- Pb4(CO3)Br6·H2O(012) (P21/m): r2SCAN+rVV10 semilocal ionisation energy 6.31 eV, semilocal electron affinity 2.94 eV
- SD-Li2PO2N(010): r2SCAN+rVV10 semilocal ionisation energy 6.49 eV, semilocal electron affinity -0.04 eV
- orthorhombic germanium(II) sulfide(100): r2SCAN+rVV10 semilocal ionisation energy 4.97 eV, semilocal electron affinity 3.68 eV [observed: GeS (Pnma): electron affinity = 4.11 eV (photoemission ionisation energy minus band gap); GeS (orthorhombic (GeS-type, Pnma)): ionisation energy = 5.7 eV (photoemission)]
- Bi3InTa4O16 (P2), (001) surface, against: CdTe: r2SCAN+rVV10 semilocal ionisation energy 7.28 eV, semilocal electron affinity 4.06 eV
- BiInO4 (P21/c), (11-1) surface: r2SCAN+rVV10 (remark: a learned potential puts a cut that couldn't be used 0.09 J/m² lower) semilocal ionisation energy 7.97 eV, semilocal electron affinity 7.55 eV
- ilmenite zinc tin trioxide(11-20): r2SCAN+rVV10 semilocal ionisation energy 8.07 eV, semilocal electron affinity 5.89 eV
- zinc-blende indium monophosphide(110) (F-43m): r2SCAN+rVV10 semilocal ionisation energy 5.36 eV, semilocal electron affinity 4.14 eV [observed: ionisation energy = 5.69 eV ((110) face, photothreshold), electron affinity = 4.4 eV ((110) face, derived from the photoelectric threshold)]
- foordite (tin niobate), (100) surface plane, atoms: as cut, against: water: r2SCAN+rVV10 semilocal ionisation energy 3.05 eV, semilocal electron affinity 1.17 eV
- LiTl3O2(001) (C2/m), against: GaAs: r2SCAN+rVV10 (remark: the crystal distorts in a learned potential) semilocal ionisation energy 4.50 eV, semilocal electron affinity 3.32 eV
- CaY2O4(001) (Pnma), against: GaN: r²SCAN semilocal ionisation energy 6.08 eV, semilocal electron affinity 1.82 eV
- ZnIn2SnP4 (I-4), (102) surface: r2SCAN+rVV10 semilocal ionisation energy 5.36 eV, semilocal electron affinity 4.26 eV
- La2CoGaO6(01-12) (R-3), against: InP: r2SCAN+rVV10 (remark: a learned potential puts a cut that couldn't be used 0.40 J/m² lower) semilocal ionisation energy 3.66 eV, semilocal electron affinity 2.14 eV